(11-20) intermetallic ZrNiCuAl surface in No. 187, 10.3 Å film
functional: r2SCAN meta-GGA
surface energy γ: 2.06 J/m²

tantalum tungsten nitride (TaWN) in No. 157, Vac_N^{0} (site 1 of 2), 27-atom cell, from the pure elements
functional: LAK
remark: doubtful: it includes the strain energy of another functional's geometry
formation energy E_f: 1.24 eV

(1 1 0) intermetallic MnFe2Co surface in No. 25, 10.2 Å film
functional: r2SCAN meta-GGA
average nearest-neighbor distance ⟨dNN⟩: 2.413 Å
extent of the slab's atomic coordinates along the surface normal: 9.348 Å
shortest interatomic distance: 2.359 Å

(11-20) intermetallic VWAl surface in No. 156, 4.3 Å film
functional: r2SCAN meta-GGA
surface energy γ: 2.66 J/m²

strontium yttrium sulfide (Sr2YS3) in No. 164
functional: DFT (PBEsol)
theoretical band gap: 0.00 eV

intermetallic TiMo2Al2 in No. 127, Vac_Ti^{0}, 30-atom cell
functional: DFT (PBEsol)
DOS within ~0.4 eV of EF: 0.495 states/eV per atom

UCuPO in P4/nmm
functional: HSE06 hybrid DFT
DOS within ~0.2 eV of EF: 0.029 states/eV per atom
spin polarization ratio near the Fermi energy: 37.81 %
highest spin moment of any atom: 1.693 μ_B
expt.: ordered moment = 2.42 μB (for U, 2 K, neutron powder diffraction)

sodium silver iodide (Na2AgI3) in No. 12
functional: DFT (PBEsol)
compression modulus: 24 GPa

LiLa2FeO6 in R-3, Au substituting for Li, 1 in 4
functional: HSE06 hybrid DFT
remark: not the ground state; doubtful
theoretical max. energy gap near EF: 1.781 eV

cerium ruthenium germanide (CeRu2Ge2) in No. 139, Ge_Ru^{0}, 25-atom cell
functional: r2SCAN meta-GGA
DOS within ~0.4 eV of EF: 0.800 states/eV per atom
spin polarization ratio near the Fermi energy: 29.67 %
net spin magnetization integrated over the cell: 5.043 μ_B
highest spin moment of any atom: 0.879 μ_B

intermetallic Co4Cu3 in No. 166
functional: r2SCAN meta-GGA
E_form: 0.06 eV atom⁻¹

cadmium mercury zinc selenide (CdHg2Zn2Se5) in No. 44
functional: r2SCAN meta-GGA
average volume per atom: 26.5 Å³ per atom

Al3 Au2 Hf1 Pt1 Zr2 in No. 38
functional: PET-OMAD-S (machine-learned potential)
E_form: -0.81 eV atom⁻¹

NaAuPbTe2 in P-1, Sr substituting for Pb, 1 in 6
functional: SevenNet-l3i5 (machine-learned potential)
substitution energy E_sub: -2.70 eV

β-arsenic telluride in No. 166, Cr_Te (3-fold site), 1 in 21
functional: r²SCAN+SOC
remark: doubtful: the moment doesn't fit the electron count, so bands are partly filled on this k-mesh
theoretical ε(lowest unoccupied) − ε(highest occupied): 0.000 eV

orthorhombic lead zirconate, S_O (site 5 of 5), 1 in 24
functional: mBEEF
remark: doubtful: it includes the strain energy of another functional's geometry
substitution energy E_sub: 2.93 eV